Calculated properties

NaLiCa2H2Si2O8 (P1)
functional: DFT-PBEsol
theoretical E_gap: 4.7 eV

ordered CdS₀.₆₂₅Se₀.₃₇₅ (P3m1, no. 156), Br-for-S substitution (site 3 of 5), 1-in-15 replacement
functional: DFT-r2SCAN
energy of substitution: 0.8 eV

ordered Sn₁.₅Ge₁.₅N₄ (R3, no. 146), C-for-N substitution (next to 3 Sn), 1-in-16 replacement
functional: DFT-r2SCAN
M_tot per cell: 1 μB
maximum local spin moment: 0.408 μB

ordered Ge₀.₅Sn₀.₅O₂ (Cmmm, no. 65)
functional: DFT-r2SCAN
unit cell dimension a: 6.437 angstrom
unit-cell parameter b: 6.551 angstrom
cell parameter along the c axis: 3.050 angstrom
crystal density: 6.593 g/cc
mean nearest-neighbour distance: 1.924 angstrom
shortest nearest-neighbor distance: 1.876 angstrom

GeO₂ (P1, no. 1)
functional: r2SCAN+D3(BJ)-ATM
volume: 19 Å3/atom
expt.: GeO2 (P42/mnm): volume = 9.26 Å³/atom (diffraction)

TiSTe (P3m1)
functional: PBE+D3(BJ)
volume: 22 Å3/atom

melilite-type La₂Si₃N₄O₃(100), 11.7 Å thick film
functional: HSE03
valence band maximum below the vacuum level: 4.6 eV

Sc₂InGaO₆(10-10) (P-3m1, no. 164), 11.7 Å thick film
functional: DFT-HSE06
theoretical E_gap: 3.4 eV